Computed values

Crystal & Symmetry & Case & expt. & Theory & Remark & Work function [eV] \\
\hline
BaAl4 & I4/mmm & (100) surface, 9.2 Å film & - & RPBE & - & 3.40 \\
(010) Ta₃As₂P surface & Imm2 & 15.2-Å-thick slab & - & DFT (PBEsol) & - & 4.75 \\
(100) NbMo₅ surface & P2/m & 5.5-Å-thick slab & - & DFT (PBE) & - & 3.91 \\
(101̄0) hexagonal close-packed elemental ruthenium surface & - & 9.3-Å-thick slab & work function = 4.6 eV (single crystal, (10-10) face, recommended from several methods) & DFT (PBEsol) & - & 4.88 \\
MnCoAl₂ & - & (110) film, t ≈ 8 Å, outermost Al atoms replaced with Ga & - & DFT (PBE) & - & 4.72 \\
(010) PtNiSi₂ surface & Pmc2₁ & 11.6-Å-thick slab & - & DFT (r2SCAN) & - & 4.69 \\
(010) IrMoO₅ surface & Amm2 & 9.9-Å-thick slab & - & DFT (PBE) & - & 5.23 \\
(111) Al₃Ag surface & Pm3̄m & 9.3-Å-thick slab & - & DFT (PBEsol) & - & 4.12 \\
AuCu & Pmmn & (100) surface, 5.6 Å film & - & DFT (PBEsol) & - & 4.83 \\
(101) Cu₂TlS₂ surface & I4/mmm & 10.7-Å-thick slab & - & WC & - & 5.31 \\
(100) SrAl₄ surface & I4/mmm & 6.7-Å-thick slab & SrAl4 (body-centred tetragonal, I4/mmm): work function = 3.05 eV (film, (001) face, UPS secondary electron cutoff) & RPBE & - & 3.80 \\
NiAgAl2 & R-3m & (11-20) surface, 4.2 Å film & - & r2SCAN+rVV10 & - & 4.52 \\
(110) CaHfIrZn surface & F4̄3m & 9.4-Å-thick slab & - & RPBE & - & 2.14 \\
NiTi & P21/m & (010) surface, 8.0 Å film & - & r2SCAN+rVV10 & - & 4.41 \\
trigonal Te & P3221 & (0001) surface, 4.0 Å film & Te (A8, P3121): work function = 4.73 eV (thermionic) & DFT (PBEsol) & - & 4.16 \\
TaCr2 & P63/mmc & (10-10) surface, 4.2 Å film & - & DFT (PBEsol) & doubtful & 4.42 \\
(110) IrRh surface & Pmmm & 6.7-Å-thick slab & - & DFT (PBE) & - & 5.23 \\
(112̄0) Li3N-type trisodium nitride surface & - & 4.4-Å-thick slab & - & AM05 & doubtful & 1.48 \\
(110) Zr₂CN surface & P4/mmm & 9.2-Å-thick slab & - & DFT (r2SCAN) & - & 2.92 \\
LaBi & - & (001) film, about 10 Å thick & - & PW91 & - & 3.66 \\
TaTe₂ (tantalum(IV) telluride) & R3̄m & sheet, 1L nanosheet & - & DFT (PBE) & - & 4.34 \\
B11 ZrAg & P4/nmm & (001) surface, 13.1 Å film & - & DFT (r2SCAN) & - & 4.03 \\
PdNiGeSi & Pmn21 & (100) surface, 5.2 Å film & - & DFT (PBE) & - & 4.45 \\
(001) Zr₃CN₂ surface & I4/mmm & 7.0-Å-thick slab & - & DFT (PBE) & - & 2.38 \\